Computed values

NbSi4N7 (F-43m) | r²SCAN | volume: 11.4 Å³ per atom
LiAlSe2 (I-42d) | HSEsol | calculated band gap: 3.80 eV [measured: LiAlSe2 (Pna21): band gap = 3.6 eV (powder, optical band gap)]
Cr5Po2Te6 (P-3m1) | r²SCAN | density: 6.99 g/cm³ | energy above competing phases: 17 meV/atom | cohesive energy: 3.10 eV/atom | states at Fermi level: 0.30 per eV per atom
orthorhombic TiNi (Pnma, orthorhombic) | r²SCAN | bulk modulus: 158 GPa [measured: TiNi (B2, Pm-3m): bulk modulus = 140 GPa]
hexagonal Y2Mg3P4 (P-6m2, hexagonal) | r2SCAN+rVV10 | density: 3.30 g/cm³ | energy above competing phases: 166 meV/atom | cohesive energy: 4.27 eV/atom
tetragonal MnGeO4 (I4_1md, tetragonal) | r2SCAN+U | volume: 9.3 Å³ per atom
CsFeO2 (Cmce) | r2SCAN+U | calculated least direct gap: 3.34 eV
monoclinic V2O5 (C2/c, monoclinic) | r2SCAN+rVV10 | energy of formation: -2.46 eV per atom [measured: V2O5 (Pmmn): formation enthalpy = -1551 kJ/mol, or -2.296 eV/atom (powder, 298 K, standard enthalpy quoted from the CRC Handbook)]
rhombohedral Ir2MnGa (R-3m, rhombohedral) | r²SCAN | shear modulus: 105 GPa | Young's modulus: 271 GPa
triclinic KV3Te3(011) slab (P-1, triclinic) | r2SCAN+rVV10 | surface energy: 0.29 J/m²
cubic NaY3Fe4Sn12 (Pm-3n, cubic), double counting: fixed, bands: pbesol, kelvin: 600 | PBEsol+DMFT at 600 K with a fixed double counting | magnetic ions' share of the states at the poorer edge of the gap by DMFT, taken as 0 if there is no gap or a wide band sets it: 0.00 %
monoclinic Sn3O4 (P2_1/c, monoclinic) | r2SCAN+U+rVV10 | net moment: 0.00 μB per atom